{"compound": "Sc₅As₂Se₂", "space_group": "#64", "system": "yttrium on the scandium site (next to 4 As and 2 Se), on 1 of 20 sublattice sites", "method": "r²SCAN+SOC", "DOS within ~0.4 eV of E_F [states/eV per atom]": 0.760}
{"compound": "Cs₃Rb₂I₅", "system": "(100)-oriented film, ~8 Å slab cut parallel to {211} of the cubic parent structure, with Tl occupying the outermost Cs sites", "method": "HSE06", "CBM depth below vacuum [eV]": 3.0}
{"compound": "Ba4SbBr5", "space_group": "C2/m", "system": "(110) surface, 19.0 Å film", "method": "SCAN+rVV10", "remark": "doubtful: it includes the strain energy of another functional's geometry", "surface energy per unit area [J m-2]": 0.4}
{"compound": "IrCo₇", "space_group": "#166", "system": "(112̄0) surface plane, t_film = 5.1 Å", "method": "r²SCAN", "remark": "doubtful: the cells may be in different spin or electronic states, so their differences needn't come from the stated change", "electron work function [eV]": 4.5}
{"compound": "In₄PAs₃", "space_group": "#166", "system": "(112̄0) surface plane, t_film = 9.9 Å", "method": "HSE06", "electron work function [eV]": 4.8}
{"compound": "Fe₄Ge", "space_group": "#87", "method": "SevenNet-l3i5 (machine-learned potential)", "remark": "doubtful: it relaxed to a cell whose proportions differ from the given one's by over 8%", "bulk modulus B [GPa]": 133}
{"compound": "Ag₂TlAlS₄", "space_group": "#82", "system": "germanium on the aluminum site, on 1 of 4 sublattice sites", "method": "HSE06", "remark": "doubtful: it includes the strain energy of another functional's geometry", "energy of substitution [eV]": 3.0}
{"compound": "pyrite-type magnesium peroxide", "measured": "MgO2 (Pa-3): optical gap 4.41 eV (nanostructure, UV-Vis absorption)", "method": "M05-2X", "calculated maximum gap around the Fermi energy [eV]": 10.06, "calculated occupied-unoccupied gap [eV]": 10.06}
{"compound": "Nb₂W₅C₂N₅", "space_group": "#187", "system": "zirconium on the tungsten site (site 1 of 3), 6.67% Zr doping", "method": "r²SCAN", "DOS within ~0.4 eV of E_F [states/eV per atom]": 0.288}
{"compound": "TlHCl₂", "space_group": "#11", "method": "rVV10", "bulk modulus B [GPa]": 13}
{"compound": "PdP₂S₆", "space_group": "#5", "system": "two-dimensional (2D) nanosheet, number of layers: 1", "method": "r²SCAN", "electron effective mass m* [m_0]": 0.94}
{"compound": "AgIn2AsS2", "space_group": "I-4m2", "system": "Se substituting for As, 1 in 5", "method": "r²SCAN", "cell parameter a [Å]": 4.195, "cell parameter along the c axis [Å]": 17.86, "average distance from the dopant site to its 4 nearest neighbors [Å]": 2.727, "change in cell volume per atom [%]": 1.204}